Computed values

[DFT (r2SCAN)] titanium molybdenum silicide (TiMoSi2) (Pmn2_1, orthorhombic), (100) face, 5.9 Å slab (remark: doubtful: it includes the strain energy of another functional's geometry): surface energy σ = 1.99 J/m2
[DFT (LDA)] hcp Fe (0001) surface (P6_3/mmc, hexagonal), 21.1 Å slab (remark: doubtful): vacuum work function = 5.25 eV [expt.: Fe (Im-3m): work function 4.31 eV (average of many determinations)]
[DFT (PBEsol)] GaAlO3 (R32): a-axis lattice constant = 4.886 Å, c = 13.21 Å, ρ = 5.279 g/cm3, nearest-neighbor distance averaged over all atoms = 1.895 Å, average distance from Al to its 6 nearest neighbors = 1.924 Å
[PET-MAD-S 1.6 (machine-learned potential)] In5P2As2Sb (I-4m2, tetragonal): Voigt–Reuss–Hill shear modulus = 25.10 GPa, isotropic Young's modulus in the Voigt–Reuss–Hill (VRH) scheme = 65.52 GPa, c11 = 94.57 GPa, c12 = 27.84 GPa, c13 = 45.38 GPa, c33 = 77.64 GPa
[DFT (PBE)] mercury lithium telluride (HgLiTe) (Pnma, orthorhombic), (100) face, 11.8 Å slab (remark: doubtful: the cells may differ in a second way, such as a distortion that only some of them made, so their differences needn't come from the stated change): computed electronic band gap = 0.00 eV
[r²SCAN+rVV10+SOC] CaPtGa (Pnma), (010) surface, 6.6 Å film: computed electronic band gap = 0.00 eV
[DFT (r2SCAN)] CsCl-type ScRh (110) surface, 13.5 Å slab: computed electronic band gap = 0.00 eV [expt.: bulk ScRh (CsCl type, Pm-3m): band gap 0 eV (a metal, no gap)]
[DFT (PBEsol)] ordered AlSe0.5S0.5, atomically thin sheet: electron affinity = 4.07 eV
[DFT (PBEsol)] tantalum iridium silicide (TaIrSi) (Pnma, orthorhombic): a-axis lattice constant = 6.371 Å, b = 3.780 Å, c = 7.262 Å, ρ = 15.24 g/cm3, nearest-neighbor distance averaged over all atoms = 2.477 Å, shortest interatomic distance d_min = 2.390 Å [expt.: a = 6.381, b = 3.787, c = 7.268 Å (diffraction, on the paper's own axes)]
[Stillinger-Weber (force field)] Cd8Se3STe4 (P3m1): c44 = 23.24 GPa, highest Gamma-point phonon wavenumber of the calculated cell = 331.7 cm⁻¹, ΔH_mix relative to Cd2SeTe (P3m1) and Cd2STe (P3m1) = 0.094 meV atom⁻¹, Poisson's ratio from the Hill-averaged bulk and shear moduli = 0.279, longitudinal acoustic velocity (polycrystalline average) = 3.753 km/s, aggregate shear-wave velocity VS = 2.078 km/s
[SevenNet-l3i5 (machine-learned potential)] magnesium ruthenium nitride (MgRuN2) (R3m, rhombohedral), (11-20) face, 9.8 Å slab: surface energy σ = 0.59 J/m2
[DFT (PBEsol)] Mo, (001) film, about 8 Å thick, with W for the outermost Mo: nearest-neighbor distance averaged over all atoms = 2.641 Å, distance between the outermost atomic planes = 5.989 Å, separation between a replacement atom and the closest atom in the rest of the thin film = 2.619 Å